formula  space group  system  measured  functional  theoretical band gap [eV]
In3AlAs2Sb2  P3m1  -  -  r2SCAN+D3(BJ)-ATM  0.0
GeS  P6_3mc, no. 186  2D sheet, 3 layers  GeS (Pnma): band gap 1.6 eV (nanostructure, 60 layers, absorption edge)  v2-sregTM  0.3
In2AgNaTe4  I-42m, no. 121  -  -  PBEsol0  1.6
AgBS2  -  (100) thin film, about 13 Å thick (on the ordered crystal's own axes), with Se for the outermost S  -  hybrid DFT (HSE06)  2.2
Zn3Y  -  (001) thin film, about 10 Å thick, with Cd for the outermost Zn  -  hybrid DFT (HSE06)  0.0
Ba2SnTe3  P-3m1  -  -  r2SCAN+SOC  1.5
In5Hf6Sb(010)  Cmmm, no. 65  6.6 Å film  -  DFT (r2SCAN)  0.0
ordered Cd0.8Zn0.2Se0.1S0.7Te0.2  C2, no. 5  -  -  GLLB-SC  1.2
PtMgLiSb  F-43m, no. 216  -  -  hybrid DFT (HSE06)  0.0
La2NiAl4Ge2  I4/mmm  (101) surface, 8.3 Å film  -  DFT (r2SCAN)  0.0
α-cristobalite BeF2  P41212  (001) surface, 6.6 Å film  -  DFT-PBEsol  7.0
Al2Se5  C2/m, no. 12  2D sheet, 4 layers  -  N12-SX  2.3